DFT results

MoCo2 (space group Cmcm), at 5 GPa | r²SCAN | volume 11.6 Å³/atom
AlF5Na2 (space group P4/mmm, #123) | r²SCAN | volume 13.1 Å³/atom
BiCdInMg (space group Pmmm, #47) | HSE | calculated band gap 0.00 eV
CeSnO4 (space group P4/mmm), -3% biaxial strain in the (001) plane | rVV10+U+SOC | energy relative to the unstrained cell 30.39 meV/atom | mean in-plane stress, positive in tension -13.22 GPa
AsBaRu (space group P4/nmm, #129) | GGA-PBEsol | density of states within about 0.2 eV of the Fermi level 0.737 states/eV per atom | shear modulus (Hill average) 20.00 GPa | Young's modulus (Hill average) 49.25 GPa | elastic constant C11 107.0 GPa | elastic constant C12 24.75 GPa | elastic constant C13 12.85 GPa
AlNaSe3SnTe (space group P1, #1) | GGA-PBEsol | formation energy -0.62 eV/atom
Ru3CuAl2 (space group P3m1), on the lattice of Ag3CuAl2 | GGA-PBEsol | density of states within about 0.2 eV of the Fermi level 0.964 states/eV per atom | Drude plasma energy (mean over directions) 3.738 eV | Drude plasma energy (in the basal plane) 4.240 eV | Drude plasma energy (along c) 2.444 eV | resistivity times mean free path, ρλ (mean over directions) 11.32 10⁻¹⁶ Ω m² | resistivity times mean free path, ρλ (in the basal plane) 8.513 10⁻¹⁶ Ω m²
CGeSi (space group P3m1, #156), P = 6 GPa | HSE12s | density of states within about 0.2 eV of the Fermi level 0.150 states/eV per atom
AlCu2GaS4 (space group I-4, #82) | PET-OMat-S (machine-learned potential) | lowest optical phonon at the zone centre (negative if imaginary) 76.16 cm⁻¹
Fe2GeS4 (space group I-42m) | GGA-PBEsol | volume 18.9 Å³/atom
EuFLiS (space group P4/nmm, #129) | GGA-PBEsol | density 5.321 g/cm³ | mean distance to the nearest neighbour 2.435 Å | lattice constant a 3.881 Å | lattice constant c 8.703 Å | mean distance from the Li site to its 8 nearest neighbours 2.585 Å
BaCa (space group P-3m1, #164) | r²SCAN | formation energy 0.07 eV/atom
Al2GaN4Sc (space group Cmmm, #65) | DFT-LDA | calculated band gap 2.05 eV
Be2Sn2P3Bi (space group C2) | TASK | electron effective mass 0.35 m_e
In2Se (space group P-3m1, #164), (11-20)-plane biaxial strain: -1% | DFT-LDA | lowest optical phonon at the zone centre (negative if imaginary) 92.49 cm⁻¹
K2SCl4IBr (space group I4) | r²SCAN | hole mass (harmonic mean over directions) 1.295 m_e | highest zone-centre vibration of the computed cell 332.3 cm⁻¹ | energy of mixing from K2SCl4Br2 and K2SCl4I2 in the I4/m structure 5.330 meV/atom
Ti3Rh2Pd (space group P4/mmm) | SevenNet-0 (machine-learned potential) | shear modulus (Hill average) 22.44 GPa | Young's modulus (Hill average) 64.18 GPa | elastic constant C11 162.5 GPa | elastic constant C12 138.2 GPa | elastic constant C13 141.6 GPa | elastic constant C33 228.8 GPa
CHfNV (space group P-6m2, #187), lattice parameters set to HfNbCN values | revTPSS (remark: doubtful: the average over energy may be far from the value at the Fermi level itself, and can even change the other way) | density of states within about 0.2 eV of the Fermi level 0.223 states/eV per atom
BrClF4K6 (space group C2/m, #12) | DFT-LDA | volume 22.4 Å³/atom
CdHgMgTe3 (space group P-4m2, #115) | PET-OMAD-S (machine-learned potential) | shear modulus (Hill average) 10.25 GPa | Young's modulus (Hill average) 28.20 GPa | elastic constant C11 55.60 GPa | elastic constant C12 24.12 GPa | elastic constant C13 33.80 GPa | elastic constant C33 44.57 GPa
cubic AsB, +0.8% [110] uniaxial strain | r²SCAN (remark: without LO-TO splitting) | highest zone-center phonon 699 cm-1 [experiment: unstrained AsB (zinc blende, F-43m): highest zone-centre phonon 697.7 cm⁻¹ (single crystal, Raman spectroscopy)]
AgCu2PS4 (space group Pmn2_1, #31), +0.8% [010] uniaxial strain | evGW@r2SCAN | calculated band gap 2.22 eV
In4Sn (space group C2/m, #12) | HSE | calculated band gap 0.00 eV
CaO2 (space group C2/c, #15) | r2SCAN+D4 (remark: without LO-TO splitting) | highest zone-center phonon 895 cm-1